Simulation summary

SbSO3F (space group P21/m); G0W0+BSE; RI at 589 nm (incl. excitons): 1.884
rocksalt AlN; G0W0+BSE; RI at 589 nm (incl. excitons): 2.242 [measured: AlN (P63mc): refractive index 2.15 (infrared)]
ordered Sr0.5Ca0.5O (space group R-3m, No. 166); G0W0+BSE; RI at 589 nm (incl. excitons): 2.006
KYO2 (space group P63/mmc); HSE06+BSE; RI at 589 nm (incl. excitons): 1.976
Mg2SSe (space group R-3m), at 2.5 GPa; HSE06+BSE; RI at 589 nm (incl. excitons): 2.598
gallium oxide Ga2O3 (space group R3m, No. 160); HSE06+BSE; RI at 589 nm (incl. excitons): 2.060 [measured: Ga2O3 (C2/m): refractive index 1.93]
Be2N3Sb (space group Cmc21, No. 36), fixed Be2PN3 cell; G0W0+BSE; RI at 589 nm (incl. excitons): 2.381
ordered Mg0.75Zn0.25O (space group Pm-3m, No. 221); G0W0+BSE; RI at 589 nm (incl. excitons): 1.815
HP3-S2Si, (100) biaxial strain, ε = +1.6%; HSE06+BSE; RI at 589 nm (incl. excitons): 2.489
sodium gallium oxide NaGaO2 (space group I-42d, No. 122), (100) biaxial strain, ε = -1%; HSE06+BSE; RI at 589 nm (incl. excitons): 1.863
Mg2CdZnS4 (space group P-4m2); HSE06+BSE; RI at 589 nm (incl. excitons): 2.454
ZnHfO3 (space group R3c); HSE06+BSE; RI at 589 nm (incl. excitons): 2.172
beryllium zinc selenide BeZn3Se4 (space group P-4m2, No. 115); HSE06+BSE; RI at 589 nm (incl. excitons): 2.818
Ba3OS2 (space group P-3m1, No. 164); HSE06+BSE; RI at 589 nm (incl. excitons): 2.401
monoclinic HfO2 (space group P21/c); G0W0+BSE; RI at 589 nm (incl. excitons): 2.172 [measured: HfO2 (monoclinic, P21/c): refractive index 2.01 (film, at 550 nm, spectroscopic ellipsometry)]
MgTe (space group R-3m), +2% uniaxial strain along [11-20]; HSE06+BSE; RI at 589 nm (incl. excitons): 2.640
ordered Mg0.5Zn0.5O (space group Cmmm, No. 65); HSE06+BSE; RI at 589 nm (incl. excitons): 1.933
CuLa2LiO2Se2 (space group P-4m2, No. 115); HSE06+BSE; RI at 589 nm (incl. excitons): 2.647
GeLu2MgO6 (space group R3, No. 146); HSE06+BSE; RI at 589 nm (incl. excitons): 1.997
AlBN2 (space group P3m1); HSE06+BSE; RI at 589 nm (incl. excitons): 2.284
Al2BaGa2O8Sr (space group P-3, No. 147), (0001) biaxial strain, ε = +0.5%; HSE06+BSE; RI at 589 nm (incl. excitons): 1.855
barium strontium calcium oxide Ba2SrCaO4 (space group P2/m, No. 10), shear strain of +5.4% between the [100] and [010] directions; HSE06+BSE; RI at 589 nm (incl. excitons): 2.095
pyrochlore Lu2O7Zr2 (space group Fd-3m, No. 227); HSE06+BSE; RI at 589 nm (incl. excitons): 2.109
magnesium chloride MgCl2 (space group P42/mnm, No. 136); HSE06+BSE; RI at 589 nm (incl. excitons): 1.897 [measured: MgCl2 (chloromagnesite): refractive index 1.675 (at 589 nm, anisotropic crystal)]